Calculated properties

| crystal | space group | case | theory | remark | result | expt. |
|---|---|---|---|---|---|---|
| Sr2Sn4Te5S | C2/m | - | GGA-PBEsol | - | electron band mass 0.14 m₀ | - |
| rhombohedral Zn2ScGa3O8 | R-3m | on the lattice of Zn2AlGa3O8 | TASK | - | calculated minimum vertical band gap 4.777 eV | - |
| HfGeO4 | Cmmm | - | DD-r2SCANH | - | calculated minimum vertical band gap 4.208 eV | - |
| orthorhombic ordered Hf0.75Ti0.25N | Pmmm | - | r²SCAN | - | electrical resistivity at 300 K 23.4 micro-ohm cm | - |
| rutile TiO2 | P42/mnm | - | MS-PBEl | - | V/N 10.7 Å³/atom | volume = 10.39 Å³/atom (diffraction) |
| monoclinic Ti5Mn3Ge4 | C2/m | - | DFT-LDA | doubtful: it includes the strain energy of another functional's geometry | E_f -0.55 eV atom⁻¹ | - |
| tetragonal CoSi2 (cobalt disilicide) | I4/mcm | at 1.5 GPa | GGA-PBEsol | without LO-TO splitting | highest-frequency Γ mode without LO–TO splitting 441 cm^-1 | - |
| wolframite-type gallium tantalate | P2/c | -1% uniaxial strain along [100] | r²SCAN | without LO-TO splitting | highest-frequency Γ mode without LO–TO splitting 846 cm^-1 | - |
| tetragonal WCuAl2 | I4/mmm | - | GGA-PBEsol | - | bulk elastic modulus 168 GPa | - |
| Cs3Li3As2 | R-3m | - | GGA-PBEsol | - | minimum optical phonon frequency ω_min at the Γ point (imaginary modes negative) 35.27 cm^-1; average high-frequency dielectric constant 6.300; orientationally averaged refractive index in the long-wavelength limit 2.510 | - |
| Fe6Al3VSi2 | Cmmm | -0.8% uniaxial strain along [001] | r²SCAN | - | first-shell Al bond distance (max.) 2.800 Å; average lateral strain 0.195 % | - |
| Cd2Sn2PAs3 | C2 | - | PET-OMat-S+D3(BJ) (machine-learned potential) | - | G_VRH 23.37 GPa; Young's modulus E in the Hill approximation 61.05 GPa; VRH Poisson's ratio 0.306; longitudinal sound velocity vl (polycrystalline) 3.930 km s⁻¹; vt (polycrystal) 2.077 km s⁻¹; Debye characteristic temperature from elastic data 229.0 K | - |